Simulation summary

formula & space group & system & method & remark & result & experiment \\
\hline
RuCaSrH₆ & F4̄3m, #216 & - & HSE06 & - & lattice constant a 7.396 Å; density 3.855 g/cm³; mean distance to the nearest neighbour 1.913 Å & - \\
WVS₂Se₂ & P3̄m1, #164 & - & HSE06+D3(BJ) & - & magnetic moment 0.2 μB per atom & - \\
cubic perovskite BaSiO₃ & - & - & GAM & - & lowest optical phonon at the zone centre (negative if imaginary) -328.1 cm⁻¹; birefringence (extraordinary less ordinary index) 0.000 & - \\
GaInLi₂SSe₃ & P1, #1 & - & PET-OMat-S (machine-learned potential) & - & volume 25 Å³ per atom & - \\
YAuO2 & P63/mmc & +0.5% biaxial strain in the (0001) plane & CHGNet 0.3.0+D3(BJ) (machine-learned potential) & - & energy relative to the unstrained cell 0.310 meV/atom; mean in-plane stress, positive in tension 0.603 GPa & - \\
Ag2ZnSiS4 & Pc & +3% uniaxial strain along [010], other dimensions held & SCAN+rVV10 & - & calculated band gap 2.0 eV & unstrained Ag2ZnSiS4 (Pc): optical gap = 3.28 eV \\
V₂ZnO₆ & C2, #5 & uniaxially strained by -2% along [100] & PBEsol & - & energy relative to the unstrained cell 0.643 meV/atom & - \\
PdWTa₆ & I4/mmm, #139 & - & AM05 & - & density of states within about 0.2 eV of the Fermi level 0.583 states/eV per atom & - \\
Ga₂NiRh₃ & P3̄m1, #164 & uniaxially strained by -2% along [11̄00] & PBEsol & - & density of states within about 0.2 eV of the Fermi level 0.906 states/eV per atom; spin polarisation near the Fermi level -23.87 %; largest spin moment on one atom 0.494 μB; energy relative to the unstrained cell 3.315 meV/atom; uniaxial stress, positive in tension -4.233 GPa & - \\
Ge4SiC & P3m1 & -3% biaxial strain in the (0001) plane & GFN1-xTB (tight binding) & - & density of states within about 0.2 eV of the Fermi level 0.150 states/eV per atom; energy relative to the unstrained cell 16.67 meV/atom; mean in-plane stress, positive in tension -4.857 GPa & - \\
Ta₂SrAs₂O₁₁ & Cm, #8 & - & r2SCAN & doubtful & hole mass (harmonic mean over directions) 2.202 m_e & - \\
Na2FeC5N6H4O3 & Pnnm & - & HSE06 & - & calculated band gap 4.0 eV & optical gap = 2.5 eV (single crystal, along c, 100 K, polarized absorption) \\
Pt₂CoTi₂Si₄ & P3̄m1, #164 & - & PBEsol & - & elastic constant C33 248.7 GPa; elastic constant C44 38.44 GPa; Poisson's ratio (Hill average) 0.364; longitudinal speed of sound in a polycrystal 5.528 km/s; transverse speed of sound in a polycrystal 2.557 km/s; elastic Debye temperature 344.7 K & - \\
Co₂RuSi₄ & R3̄m, #166 & - & PBEsol & - & calculated band gap 0.0 eV & - \\
CrBaSe₃ & Pm3̄m, #221 & - & PET-OMat-S (machine-learned potential) & not the ground state & formation energy -0.9 eV per atom & - \\
CuCoLa₂Mg & P4/mmm, #123 & - & MACE-MPA-0 (machine-learned potential) & - & shear modulus (Hill average) 14.06 GPa; Young's modulus (Hill average) 37.60 GPa; elastic constant C11 60.41 GPa; elastic constant C12 32.95 GPa; elastic constant C13 19.27 GPa; elastic constant C33 83.00 GPa & - \\
PtIr3Ge2 & P-6m2 & - & RPA@r2SCAN & - & formation energy 0.0 eV per atom & - \\
In₂NiIr₂Nb₃Mg & Amm2, #38 & - & HSE12s & - & density of states within about 0.2 eV of the Fermi level 0.355 states/eV per atom & - \\
Hf3Se4Te2 & C2/m & - & LDA & doubtful: it includes the strain energy of another functional's geometry & formation energy -1.2 eV per atom & - \\
Ir₃Ta₄ & P6/mmm, #191 & in the Ta₄Co₃ lattice & r2SCAN & - & density of states within about 0.2 eV of the Fermi level 0.709 states/eV per atom & - \\
CuAu₂La₂ & C2/m, #12 & - & PBEsol & - & density of states within about 0.2 eV of the Fermi level 0.747 states/eV per atom & - \\
Ti₇HfO₁₆ & P1, #1 & uniaxially strained by +1% along [001] & r2SCAN & - & lattice constant a 5.171 Å; lattice constant b 5.474 Å; lattice constant c 9.373 Å; density 4.816 g/cm³; mean distance to the nearest neighbour 1.899 Å; shortest distance from Ti to its first shell of neighbours 1.854 Å & - \\
C₁₂H₁₂N₂Se₂ & P1̄, #2 & under 3 GPa & B3PW91 & - & calculated band gap 3.3 eV & - \\
HfNbMo2N4 & P-3m1 & P-3m1 order with 33% unlike pairs & PET-OMat-S (machine-learned potential) & - & transverse speed of sound in a polycrystal 3.731 km/s; elastic Debye temperature 563.5 K & - \\
M-type TaGdO₄ & C2/c, #15 & - & r2SCAN & - & magnetic moment 1.2 μB per atom & saturation moment per atom = 1.147 μB (powder, saturating magnetisation at 2 K and 9 T) \\
Be₄CsP₃ & P4/mmm, #123 & - & WC & - & volume 17 Å³ per atom & - \\
VScNO & P4/mmm, #123 & - & TPSS & doubtful: it includes the strain energy of another functional's geometry & formation energy -2.0 eV per atom & - \\
GaMn₄V₃ & Pmmm, #47 & - & PBEsol & - & lowest optical phonon at the zone centre (negative if imaginary) 139.1 cm⁻¹ & - \\
Si₂Te₃ & P3̄1m, #162 & - & r2SCAN+rVV10 & - & lattice constant a 6.795 Å; lattice constant c 7.085 Å; density 5.146 g/cm³; mean distance to the nearest neighbour 2.536 Å; shortest distance from Si to its first shell of neighbours 2.286 Å; longest distance from Si to its first shell of neighbours 2.848 Å & Si2Te3 (hexagonal, P-31c): density = 4.5 g/cm³ \\
Cu₃Ag₅ & I4mm, #107 & uniaxially strained by -3% along [100] & LDA & - & calculated band gap 0.0 eV & - \\
Cu₂C₂N₂TeSe & P3m1, #156 & - & HLE16 & - & electron effective mass 1.58 electron masses & - \\
Cd₅PbSe₄Te₂ & P3m1, #156 & - & r2SCAN & - & formation energy -0.6 eV per atom & - \\